First-principles data

When Ru (P63/mmc) is measured, the volume is 13.57 Å³/atom (diffraction). At the GGA-PBE level, hcp Ru shows a cell volume per atom of 13.9 A^3/atom.